First-principles data

r2SCANh run on Pb5Ge3O11 [P3] finished: volume = 17.2 Å³ per atom [observed: volume 16.95 Å³/atom (298 K, diffraction)]